First-principles data

rhombohedral ordered Mg0.5Cd0.5S0.5Se0.5 (R3m, #160); HSE06; calculated band gap: 2.33 eV
hexagonal Ti4AlO2S (P-6m2, #187); PBEsol; phonon-limited resistivity at 300 K: 112.8 μΩ cm
rhombohedral SrSb2SnO6 (R3, #146), +4.5% uniaxial deformation along [0001]; PBEsol; volume: 17.7 Å³ per atom
orthorhombic Sb2SiO5 (Cmc2_1, #36); HLE17; hole mass (harmonic mean over directions): 2.381 m_e
tetragonal In3AuSb4 (I-42m, #121); PET-OMAD-S (machine-learned potential); lowest optical phonon at the zone centre (negative if imaginary): 29.65 cm⁻¹
cubic Ni3SnN (Pm-3m, #221), (111) in-plane biaxial strain of +3%, no out-of-plane cell relaxation; optB88-vdW; calculated band gap: 0.00 eV
orthorhombic Li3SbSe2S2 (Fmm2, #42); PBEsol; formation energy: -0.79 eV per atom
orthorhombic ordered Mg0.5Zn0.5Te (Pmc2_1, #26); GW (G0W0@r²SCAN); calculated band gap: 2.98 eV
Cd2OS (P3m1), at 1.5 GPa; r²SCANh; calculated smallest direct gap: 0.488 eV
orthorhombic VTi3C4 (Cmmm, #65); HSE06; volume: 9.6 Å³ per atom
monoclinic MnGaP2O8 (C2, #5), at the lattice parameters of AlGaP2O8; r2SCAN; magnetic moment: 0.33 μB per atom
rhombohedral K5AuP2 (R-3m, #166); MACE-MPA-0+D3(BJ) (machine-learned potential); elastic constant C44: 4.73 GPa; Poisson's ratio (Hill average): 0.328; longitudinal speed of sound in a polycrystal: 3.366 km/s; transverse speed of sound in a polycrystal: 1.702 km/s; elastic Debye temperature: 186.6 K
tetragonal Sn4S5 (I4/m, #87); PET-OMAD-S (machine-learned potential); lowest optical phonon at the zone centre (negative if imaginary): 67.97 cm⁻¹
SiP (C2/m), +3% uniaxial strain along [010]; LC-ωPBE; calculated smallest direct gap: 5.563 eV; vs observed: unstrained SiP (Cmc21): band gap = 1.71 eV
alpha-GeTe (R3m, #160), +1% uniaxial deformation along [11-20]; PBEsol (remark: without LO-TO splitting); highest zone-center phonon: 125 cm⁻¹; vs observed: unstrained GeTe (rhombohedral ferroelectric, R3m): highest zone-centre phonon = 127 cm⁻¹ (Raman scattering)
GaAl4N5 (I4/m), +1% uniaxial strain along [001]; GW (G0W0@r²SCAN); calculated smallest direct gap: 5.573 eV
monoclinic Sn2Bi2Te2S3 (Cm, #8); HISS (remark: doubtful); electron effective mass: 0.22 electron masses
monoclinic HfSnSe2Te2 (Pm, #6); BEEF-vdW; volume: 32.7 Å³ per atom
rhombohedral Ni2Cu3 (R-3m, #166); LDA; calculated band gap: 0.00 eV
tetragonal Mg3BN3 (P4/mmm, #123), +1.2% uniaxial deformation along [001]; PET-OMat-S (machine-learned potential); volume: 11.0 Å³ per atom; vs observed: unstrained Mg3BN3 (P63/mmc): volume = 12.46 Å³/atom (diffraction)
monoclinic AgS2 (Cc, #9); PBEsol+D3(BJ) (remark: doubtful: it includes the strain energy of another functional's geometry); formation energy: -0.06 eV per atom
tetragonal Ca2ZnSn (P4/mmm, #123); PET-OMat-S (machine-learned potential); bulk modulus: 34 GPa
AlNbO4 (I-4m2); AM05; formation energy: -2.83 eV per atom
hexagonal CaMoN2 (P6_3/mmc, #194); PET-MAD-S 1.6 (machine-learned potential); shear modulus (Hill average): 154.4 GPa; Young's modulus (Hill average): 375.4 GPa; elastic constant C11: 422.9 GPa; elastic constant C12: 151.6 GPa; elastic constant C13: 87.55 GPa; elastic constant C33: 479.8 GPa
chalcopyrite MgSiN2, +4.5% uniaxial deformation along [110]; PBEsol0; calculated smallest direct gap: 5.565 eV; vs observed: MgSiN2 (Pna21): smallest direct gap = 6.35 eV (film, optical transmittance)
hexagonal YZrNi4Al2 (P-6m2, #187), at the lattice parameters of ScZrNi4Al2; PBEsol; density of states within about 0.2 eV of the Fermi level: 0.707 states/eV per atom
tetragonal ordered Sr0.75Ba0.25S (P4/mmm, #123); AM05; calculated smallest direct gap: 2.263 eV
orthorhombic Cu2CdSnTe2S2 (Fmm2, #42); r2SCAN; formation energy: -0.36 eV per atom
tetragonal MnZnCo2Se4 (P-42m, #111); revTPSS (remark: doubtful: it includes the strain energy of another functional's geometry); formation energy: -0.13 eV per atom
tetragonal Ga2AlP3 (I-4m2, #119), (001) in-plane biaxial strain of -0.75%; DSH; calculated smallest direct gap: 2.708 eV
orthorhombic Al5Ga (Cmmm, #65); OFR2; density of states within about 0.2 eV of the Fermi level: 0.406 states/eV per atom
GeSnS3Te (P3m1), -1.5% biaxial strain in the (0001) plane; r²SCAN+D3(BJ) (remark: without LO-TO splitting); highest zone-center phonon: 364 cm⁻¹